Calculated properties

CsGeCl3 (space group P21/m) / HSEsol / theoretical smallest valence-to-conduction band separation at the same k-point 4.70 eV / crystallographic density Dx 3.10 g/cm3 / decomposition energy ΔEd (compound minus competing phases) -18 meV/atom; vs experiment: CsGeCl3 (hexagonal): density 3.15 g/cm³ (298 K)
LiCrTiO4 (space group P4122) / r2SCAN+U / heat of formation -2.80 eV per atom
InCsBr2 (space group No. 25) / r2SCAN+rVV10 / crystallographic density Dx 4.76 g/cm3 / atomization energy per atom 2.96 eV per atom
AuLa2 (space group No. 62) / r²SCAN / net spin moment 0.00 μB/atom
MnNb3P4 (space group No. 164) / r²SCAN / net spin moment 0.00 μB/atom
ZrLi2N2 (space group No. 164) / r²SCAN / average volume per atom 10.1 Å³/atom
NiRhO(AsO4) (space group C2/c) / r²SCAN / net spin moment 0.00 μB/atom
BePt3Zr3Si2 (space group No. 189), spin-restricted / r²SCAN / G 83 GPa / elastic modulus (E) 219 GPa
Pb2Cs2S3 (space group No. 8) / r²SCAN / average volume per atom 38.5 Å³/atom
BiNi3 (space group No. 139) / r²SCAN / heat of formation 0.07 eV per atom
ThNiI (space group No. 164) / r2SCAN+rVV10 / theoretical electronic band gap 0.00 eV
Co2As2O7 (space group No. 162) / PBE+U / net spin moment 0.00 μB/atom
RuCrO4 (space group No. 113) / r2SCAN+U / theoretical electronic band gap 0.00 eV
BrCl (space group No. 2) / r2SCAN+rVV10 / net spin moment 0.00 μB/atom
FeKPO4 (space group No. 2), transition: Néel / r2SCAN+U fit to orders, mean field / Néel temperature in the mean-field approximation from a fit to the energies of magnetic configurations 133 K
ordered Cs0.5K0.5NiF3 (space group No. 123) / r²SCAN / highest magnetic moment on any atom 1.68 μB / Js 0.00 T / energy advantage of parallel spin alignment over the best alternative arrangement -97 meV per magnetic atom
ThGdAsO2 (space group No. 64) / r²SCAN / heat of formation -3.10 eV per atom
Ti2Fe3O8 (space group No. 12) / r²SCAN / crystallographic density Dx 4.51 g/cm3 / decomposition energy ΔEd (compound minus competing phases) 94 meV/atom / atomization energy per atom 5.87 eV per atom
Ga5Dy2Ge7 (space group No. 1) / r²SCAN / average volume per atom 22.1 Å³/atom
SnCl2 (space group P3) / HSE / theoretical smallest valence-to-conduction band separation at the same k-point 3.92 eV / bandgap calculated with spin–orbit coupling (SOC) 3.70 eV; vs experiment: SnCl2 (Pnma): band gap 3.9 eV (300 K, diffuse reflectance)
TcCrO4 (space group No. 14) / r2SCAN+U / crystallographic density Dx 5.71 g/cm3
CsNi8Bi8 (space group P4/m) / r2SCAN+rVV10 / average volume per atom 23.6 Å³/atom
InPt6Sm (space group No. 123) / r²SCAN (remark: 4f moments left out) / net spin moment 0.00 μB/atom
Nb4EuS5 (space group No. 187) / r²SCAN / average volume per atom 17.1 Å³/atom